DFT results

Within r2SCAN+rVV10, Ti(NO3)4 (P21/c, No. 14) is found to have a formation energy of -0.81 eV atom⁻¹.
Within HSE06, ZnGaGeCON (P3m1) is found to have a cell volume per atom of 11.7 Å³/atom.
Within r2SCAN+rVV10, Bi2AsS2 (C2/m, No. 12) is found to have a shear modulus of 23 GPa and a Young's modulus of elasticity of 57 GPa.
Within r2SCAN+rVV10, PbTi2O6 (C2/m, No. 12) is found to have a mass density of 6.16 g/cm3, a formation energy ΔEcp relative to the most competing phases of 20 meV atom⁻¹ and an atomization energy per atom of 5.91 eV atom⁻¹.
Within r²SCAN, Cu2BeGeSe4 (I-4, No. 82) is found to have a mass density of 5.38 g/cm3, a formation energy ΔEcp relative to the most competing phases of 8 meV atom⁻¹ and an atomization energy per atom of 3.66 eV atom⁻¹.
Within phonons at Γ and the response to a field (r2SCAN+rVV10), Bi4CuRh4SnIr3Te3Se8 (R3) (temperature: 600, bands: hse06, carriers: electrons, doping: 19) is found to have a total (electronic + ionic) dielectric constant passed to AMSET of 32.7 and an effective polar phonon energy of 17 meV.
Within HSE06, RbGeI3 (Pna21, No. 33) is found to have a computed energy gap of 1.96 eV.
The (100) surface plane of ZnBe2Te3 (Cmc21, No. 36) was studied in r²SCAN, where its specific surface energy equals 0.34 J/m2.
Within r2SCAN+U, LiNi2O4 (P4332, No. 212) is found to have a computed energy gap of 0.94 eV.
SrGa2 (P6/mmm, No. 191) was studied in r²SCAN, where its cell volume per atom equals 25.7 Å³/atom.
Within r2SCAN+rVV10, γ′-GaSe (R-3m, No. 166) is found to have a formation energy of -0.67 eV atom⁻¹. Experiment gives GaSe (P-6m2) a formation enthalpy of -159 kJ/mol (298 K).
Within r²SCAN, CaCu2Si2 (I4/mmm) is found to have a ρ(300 K) for 8 nm × 8 nm wire from r2SCAN of 17.4 μΩ cm.
Li2MgCrRe2B6P12 (P31m, No. 157) was studied in r²SCAN, where its thermal-conductivity-weighted median phonon mean free path at 300 K from r2SCAN BTE calculations equals 41.5 nm and its fractional four-phonon contribution to the inverse lifetime of heat-carrying phonons at 300 K from Boltzmann transport theory at the r2SCAN level equals 9.2 %.
Within r²SCAN, Zn2SiO4 phase II is found to have a mass density of 4.67 g/cm3 and an atomization energy per atom of 4.96 eV atom⁻¹. In experiments on Zn2SiO4 (willemite, R-3), the density is 3.9 g/cm³.
Within r2SCANh, K2CdSiTe2Se2 (Fmm2, No. 42) is found to have a static dielectric constant κ of 8.9.
DyCu2Al3 (P6/mmm, No. 191) was studied in r²SCAN, where its formation energy equals -0.49 eV atom⁻¹.
Within HSE06, NaLaZr2N4 (R-3m, No. 166) is found to have a computed energy gap of 2.01 eV.
Within G₀W₀@r2SCAN (with r2SCAN's spin-orbit coupling added), Ba2SrAu2Al2O5 (P1) is found to have a smallest direct bandgap in single-shot GW (G₀W₀) with spin–orbit effects of 3.20 eV and a computed G0W0+SOC direct–fundamental gap difference of 0.09 eV.
BaSnGeAs2 (P42mc, No. 105) (temperature: 300, bands: hse06, carriers: electrons, doping: 19) was studied in strained cells' stresses (r2SCAN), where its longitudinal modulus used as AMSET input equals 78 GPa.
CaZr(AsO4)2 (I-4m2, No. 119) was studied in r²SCAN, where its cell volume per atom equals 12.4 Å³/atom.
LiGaSn2N4 (I-42m, No. 121) was studied in HSE06, where its net magnetization equals 0.00 μB/atom.
Li2Ni3SiO6 (C2/m, No. 12) was studied in r²SCAN, where its mass density equals 5.14 g/cm3 and its atomization energy per atom equals 5.12 eV atom⁻¹.
Li4YMg12Al12 (I-43m, No. 217) was studied in r2SCAN, from the optical spectrum, where its conduction-electron plasma energy equals 3.73 eV.
m-GaTe was studied in HSE06+D3, where its computed smallest valence-to-conduction band separation at the same k-point equals 1.57 eV, its mass density equals 5.74 g/cm3 and its formation energy ΔEcp relative to the most competing phases equals -67 meV atom⁻¹. Experimentally, it has a band gap of 1.66 eV (298 K) and a density of 5.44 g/cm³ (monoclinic).
The (100) surface of FeCoGe2 (P21) was studied in r²SCAN, where its specific surface energy equals 1.19 J/m2.
Within r²SCAN, Nb8V2Tc4O7 (P4/mmm, No. 123) is found to have a shear modulus of 122 GPa and a Young's modulus of elasticity of 313 GPa.
Within r²SCAN, LaTmSc2O6 (Pmc21) is found to have a formation energy of -3.85 eV atom⁻¹.
Ba6Hf5TiO18 (C2/m, No. 12) was studied in r2SCAN, of the electrons alone, at long wavelengths, where its birefringence Δn equals 0.002 and its real part of the refractive index equals 2.135.
Within r²SCAN, the (10-17) surface plane of HfTi2Nb6Mo (R-3m, No. 166) is found to have a specific surface energy of 2.18 J/m2.
Within r²SCAN, Nb3CuB3 (Cmcm) (spin-orbit: if heavy) is found to have a r2SCAN electron-phonon resistivity at 300 K in the lowest-resistivity direction, including any SOC correction of 13.81 μΩ cm, a r2SCAN electrical resistivity anisotropy ratio (max/min, including any SOC correction) of 1.27, a phonon-limited resistivity at 77 K from the Ziman formula (r2SCAN, including any spin-orbit correction) of 1.02 μΩ cm, a phonon-limited temperature coefficient of resistivity α (300 K) of 0.461 % per K, a Drude momentum relaxation time of electrons at 300 K in r2SCAN, with any spin-orbit coupling correction included of 21.8 fs and a plasma energy ħω_p calculated with r2SCAN, including any SOC shift of 3.78 eV.
Within r2SCANh, Mg2Ga2(CN2)5 (P1, No. 1) is found to have a formation energy of -0.32 eV atom⁻¹.
rhombohedral Sb2Te3 was studied in r2SCAN+rVV10, where its cell volume per atom equals 32.8 Å³/atom. Experimentally, Sb2Te3 (R-3m) has a volume of 31.97 Å³/atom (302 K, diffraction).